Ca3Al3NbSi2O14 [P321, trigonal] by r2SCAN → average sound velocity vm 4.23 km s⁻¹, highest acoustic velocity v_max over all propagation directions 8.29 km s⁻¹, slowest speed of sound in any crystal direction 3.55 km s⁻¹, polycrystalline specific acoustic impedance ρv_L 25.1 MRayl, minimum lattice thermal conductivity at 300 K (Cahill model) 1.26 W/(m K)
Cu2HgSiS4 [Pmn21, orthorhombic], temperature: 600, bands: hse06, doping: 19 by r2SCAN's bands fitted to HSE06's (with spin-orbit coupling) → Eg used (HSE06+SOC, < 0 for band overlap) 1.64 eV
P2H [C2/m], (100) surface by r2SCAN+rVV10 → surface energy σ 0.18 J/m²
Ga2GeTe [I-42d] by r2SCAN → ε∞ (r2SCAN) 13.82
BiTaO4 [P-1, triclinic] by r2SCAN → total magnetic moment per atom 0.00 Bohr magnetons per atom
CaHfBr6 [P-31m, trigonal] by r2SCAN → heat of formation -1.84 eV per atom
LiNbO3-type ZnSnO3 by PBEsol → piezoelectric coefficient e33 along the direction of its maximum 0.78 C m⁻², d33,max 3.2 pC/N, maximum longitudinal piezoelectric voltage coefficient 21.9 mV m/N, largest shear piezoelectric strain constant 6.0 pC/N, hydrostatic piezoelectric coefficient dh 3.63 pC/N, maximum electromechanical coupling coefficient k_t² 1.4 %
Ti3NbIr2 [Cmmm, orthorhombic] by r2SCAN → total magnetic moment per atom 0.00 Bohr magnetons per atom
gamma-Cu3SbS3 by r2SCAN → average volume per atom 19.1 A^3/atom; vs expt.: Cu3SbS3 (I-43m): volume = 19.51 Å³/atom (diffraction)
AgIn5Te8 [P-42m, tetragonal] by HISS → band gap calculated with HISS 1.35 eV, offset of the lowest direct gap above the band gap calculated with HISS 0.00 eV; vs expt.: band gap = 1.11 eV (optical)
FeCo3Ge [Cmcm, orthorhombic] by r2SCAN+DMFT at 600 K with a fixed double counting → relative change in ρ at one-tenth of the assumed scattering rate 5 %, thermoelectric power factor S²σ of the paramagnetic phase at 600 K from DMFT 0.5 μW/(cm K²), paramagnetic-state electron thermal conductivity at 600 K from dynamical mean-field theory 10.6 W/(m K)
HfTi2Ge [Cmcm] by r2SCAN → total magnetic moment per atom 0.00 Bohr magnetons per atom
NbCoSi [Pnma, orthorhombic] by phonons alone in r2SCAN, at 300 K → conduction-electron mean free path at 300 K calculated with r2SCAN plus any correction for spin-orbit interaction 10.5 nm, phonon-limited electrical resistivity at 300 K (r2SCAN, including any spin-orbit correction) 47.62 μΩ·cm
CuIn3Sb2Te2 [P-4m2], temperature: 300, mass of: Cu, mass: 107.9 by Boltzmann equation in PET-MAD, on a structure that the potential relaxed and DFT didn't, with Cu's mass set to 107.9 → κC/(κP + κC) at T = 300 K (MLIP-based phonon BTE, mass substitution on one element) 1.23 %, proportion of heat-carrying phonon scattering due to 4-phonon interactions at 300 K (Peierls-Boltzmann equation, machine-learning force field, one element assigned a different mass) 13.5 %, κ-weighted median phonon MFP at 300 K with mass substitution on one element (Boltzmann transport, ML force field) 156.1 nm, κL along a at 300 K (MLIP + BTE, one element's mass changed) 7.04 W/(m K), MLIP-based phonon thermal conductivity in the b direction at 300 K from Boltzmann transport theory with one element's mass artificially altered 7.04 W/(m K), phonon thermal conductivity in the c direction at 300 K from the Boltzmann transport equation using a machine-learned interatomic potential, with one element's mass altered 6.22 W/(m K)
Ni14AlSn [P4/mmm, tetragonal] by r2SCAN (remark: the magnetic order is undecided) → total magnetic moment per atom 0.50 Bohr magnetons per atom
CaB2O4 [P21/c, monoclinic] by r2SCAN+U → bulk modulus 169 GPa